With PBEsol, we obtain for Al₃As₅In₃P (space group Cm) (-3% [001] uniaxial strain) a CBM effective mass of 0.06 m_0. Calculations on Ga₃O₆Sc (space group R3) with PBEsol yield a crystal density of 5.701 g/cm^3, an avg. NN distance rNN of 1.946 angstrom, a lattice parameter along the a axis of 5.084 angstrom, a unit-cell parameter c of 13.67 angstrom and a mean distance between the scandium site and the 6 closest atoms of 2.108 angstrom. Calculations on As₃Ga₆PSb₂ (space group P1) (biaxial ε∥ = +3%, (001) plane) with PET-OMat-S (machine-learned potential) yield a mean atomic volume of 26.4 Å³ per atom. With PET-OMAD-S (machine-learned potential), we obtain for Ga₂LiRu (space group Fm-3m) an E_f of -0.34 eV per atom. Calculations on B2 cobalt monoaluminide with WC yield a mean atomic volume of 11.4 Å³ per atom. With PBE, we obtain for AuGaTe₂ (space group R-3m) (external pressure of 2 GPa) a volume change of -2.999 %. With PBEsol, we obtain for a sheet of GaS (+0.8% uniaxial strain along a shortest lattice vector) a theoretical direct gap Eg,dir of 2.577 eV. With PBE, we obtain for Ga₃NPSb (space group Imm2) a mean density of states in a window of roughly ±0.2 eV centred on EF of 0.216 states/eV per atom. Calculations on BrPZn₂ (space group P3m1) with PBE+D3(BJ) yield a lowest q = 0 optical phonon frequency ν_opt (minus sign if imaginary) of 45.99 cm-1. Calculations on Cd₄Se₄TeZn (space group R3m) (+1% [0001] uniaxial strain) with MACE-MPA-0+D3(BJ) (machine-learned potential) yield a strain energy per atom of 0.499 meV atom⁻¹ and a σ_uniaxial (tensile > 0) of 0.561 GPa. Calculations on Mo₃Se₂Te₆W (space group P3m1) with rVV10 yield a mean atomic volume of 25.2 Å³ per atom. Calculations on Ti2CN (space group Cmmm) (+3.6% shear strain between [001] and [100]) with r²SCAN yield an avg. NN distance rNN of 2.126 angstrom, a distance from nitrogen to the closest atom in its first coordination shell of 2.129 angstrom and a longest N–X distance (X = first-shell neighbor) of 2.173 angstrom. As measured, CrB (Cmcm) has a = 2.967, b = 7.853, c = 2.927 Å (polycrystal, X-ray diffraction, on the paper's own axes). As measured, unstrained CrB (orthorhombic (ξ), Cmcm) has a density of 6.11 g/cm³ (X-ray density). Calculations on orthorhombic chromium monoboride (biaxial ε∥ = -0.8%, (001) plane) with PBEsol yield a lattice parameter along the a axis of 2.869 angstrom, a b-axis length of 7.712 angstrom, a unit-cell parameter c of 2.907 angstrom, a crystal density of 6.485 g/cm^3, an avg. NN distance rNN of 1.951 angstrom and a distance from chromium to the closest atom in its first coordination shell of 2.135 angstrom. Calculations on PtS₈Zr₃ (space group R-3m) (biaxial ε∥ = -1%, (11-20) plane) with PET-OMat-S (machine-learned potential) yield a strain energy per atom of 1.123 meV atom⁻¹ and an average in-plane stress (tensile positive) of -0.830 GPa. Calculations on β-disodium disulfide (+3% equibiaxial strain in (0001), other strain components zero) with PBE+D3(BJ) yield a strain energy per atom of 8.517 meV atom⁻¹ and an average in-plane stress (tensile positive) of 2.254 GPa. With PW91, we obtain for nickel monosilicide (space group F-43m) a mean density of states in a window of roughly ±0.2 eV centred on EF of 0.474 states/eV per atom and an average electron speed at the Fermi level of 8.522 10⁵ m/s.